First-principles data

We ran LDA on a two-dimensional (2D) nanosheet of GeBiSbTe4 in R3m, no. 160 (1L) (remark: doubtful) and found that its electron affinity is 4.98 eV.
We ran r2SCAN on a (110)-oriented Cs2YAgF6 surface in Fm-3m, no. 225 (film thickness 6.6 Å) and found that its ionization potential is 6.40 eV.
When BaSi2 in I4_1/amd, no. 141 is calculated with PBEsol, the volume is 24.8 Å³/atom. Experimentally, BaSi2 (P-3m1) has a volume of 25.20 Å³/atom (diffraction).
We ran rev-vdW-DF2 on a neutral Mo-on-S antisite in MoSSe in P-6m2 (under +2% of biaxial strain in the (0001) plane, 24-atom cell, from the pure elements) and found that its formation energy is 5.25 eV.
We ran r2SCAN on Ba_Sr in SrAu2O4 in I4_1/a, no. 88 (1 out of 4) and found that its lattice constant a is 6.280 Å, its lattice constant c is 10.24 Å, its mean distance from the doped site to its 8 nearest neighbours is 2.730 Å and its change in volume per atom is 2.236 %.
When a (11-20)-oriented Tl3AsSe3 surface in R3m, no. 160 (film thickness 4.9 Å) is calculated with HSE06@PBE, the ionization potential is 4.93 eV.
We ran mBJ on neutral Al_Nb in AlNbO4 in I-4m2, no. 119 (30-atom simulation cell) and found that its net spin moment of the cell is 2 μB and its largest spin moment on one atom is 0.775 μB.
We ran r²SCAN+rVV10 on W4Mo in C2/m, no. 12 and found that its density of states within about 0.2 eV of the Fermi level is 0.423 states/eV per atom.
We ran PBE on a (11-20)-oriented LiScTe2 surface in R3m, no. 160 (film thickness 4.6 Å) and found that its calculated band gap is 1.71 eV.
When a two-dimensional (2D) nanosheet of Bi2S3 in R-3m, no. 166 (1L) is calculated with rev-vdW-DF2 (remark: doubtful: it includes the strain energy of another functional's geometry), the formation energy is -0.43 eV/atom.
We ran PBEsol on Mn_Ru in RuS2 in Pnnm, no. 58 (1 out of 8) and found that its net spin moment of the cell is 1 μB and its largest spin moment on one atom is 1.213 μB.
When the (100) surface of MoSi2-type FeAl2 in I4/mmm (8.9 Å film) is calculated with LDA (remark: doubtful), the surface energy is 2.94 J/m2.
When AuAg9InBi in Amm2, no. 38 is calculated with PBE, the density of states within about 0.4 eV of the Fermi level is 0.289 states/eV per atom.
When vanadium substituting for Sn in SnZrS2Se2 in P3m1, no. 156 (1 out of 4) is calculated with rVV10 (remark: doubtful: the moment doesn't fit the electron count, so bands are partly filled on this k-mesh), the net spin moment of the cell is 0.778 μB and the largest spin moment on one atom is 0.552 μB.
We ran PBE on neutral H_i in rock salt TaC (supercell of 32 atoms, under tantalum-rich conditions) and found that its formation energy is 1.98 eV.
When a two-dimensional (2D) nanosheet of 2H-WSSe (number of layers: 2) is calculated with PBE+D3(BJ), the mean distance to the nearest neighbour is 2.454 Å, the height between the outermost atoms is 9.513 Å and the mean spacing of the layers is 6.250 Å.
When a (11-20)-oriented Rb2PtC2 surface in P-3m1, no. 164 (film thickness 5.5 Å) is calculated with r2SCAN, the ionization potential is 1.03 eV.
We ran LDA on delta-WN in P-6m2 and found that its density of states within about 0.2 eV of the Fermi level is 0.476 states/eV per atom and its mean Fermi velocity is 7.455 10⁵ m/s.
We ran PET-MAD-S 1.6+D3(BJ) (machine-learned potential) on a neutral N vacancy (next to 3 In and 3 Sc) in ScInAlN3 in P3m1 (under -1.5% of biaxial strain in the (0001) plane, 24-atom cell, from the pure elements) and found that its formation energy is 2.84 eV.
When a (010)-oriented TiNbGe2 surface in Cmmm, no. 65 (film thickness 4.7 Å) is calculated with PW91, the calculated band gap is 0.00 eV.
We ran PBE on Sr4HfZrO8 in P2/m, no. 10 and found that its mean distance from Hf to its 6 nearest neighbours is 2.142 Å and its mean distance from Zr to its 6 nearest neighbours is 2.156 Å.
We ran PET-OMat-S (machine-learned potential) on a neutral Se-on-S antisite (site 3 of 3) in Sn4S5Se3 in R3m (24-atom cell, from the pure elements) and found that its formation energy is 0.04 eV.
When Bi_Sn in SnGeO4 in Pmn2_1, no. 31 (1 out of 4) is calculated with HSE06 (remark: doubtful), the net spin moment of the cell is 0.500 μB and the largest spin moment on one atom is 0.088 μB.
We ran vdW-DF-cx on Hf3Rh3SiGe2 in P-6, no. 174 (remark: doubtful: it includes the strain energy of another functional's geometry) and found that its formation energy is -0.95 eV/atom.
We ran r2SCAN on a (001)-oriented E-phase TiNiSi surface (film thickness 13.9 Å) and found that its calculated band gap is 0.00 eV.
We ran r2SCAN on PtSn4 in C2/c, no. 15 and found that its density of states within about 0.4 eV of the Fermi level is 0.325 states/eV per atom.
When a (11-20)-oriented TlAuP2 surface in R3m, no. 160 (film thickness 6.1 Å) is calculated with PBEsol, the mean distance to the nearest neighbour is 2.346 Å, the distance between the film's outermost nuclei is 4.983 Å and the shortest distance between two atoms is 2.149 Å.
We ran PET-OMAD-S (machine-learned potential) on Ta_Lu in fluorite-type LuH2 (1 out of 8) and found that its substitution energy is 1.40 eV.
We ran PET-OMat-S (machine-learned potential) on Cd4Hg2SeS5 in P3m1, no. 156 and found that its bulk modulus is 50 GPa.
We ran PBE on Bi_Si (next to 4 C) in Si3C2Ge in I-4m2, no. 119 (1 out of 15) and found that its lattice constant a is 3.342 Å, its lattice constant c is 15.12 Å, its mean distance from the doped site to its 4 nearest neighbours is 2.459 Å and its change in volume per atom is 5.310 %.
We ran TPSS on a two-dimensional (2D) nanosheet of 3R-MoSe2 (1L) and found that its electron effective mass is 0.56 m_e.
When S substituting for B in Re7B3 in P63mc (8.33% S) is calculated with RPBE, the density of states within about 0.4 eV of the Fermi level is 0.539 states/eV per atom.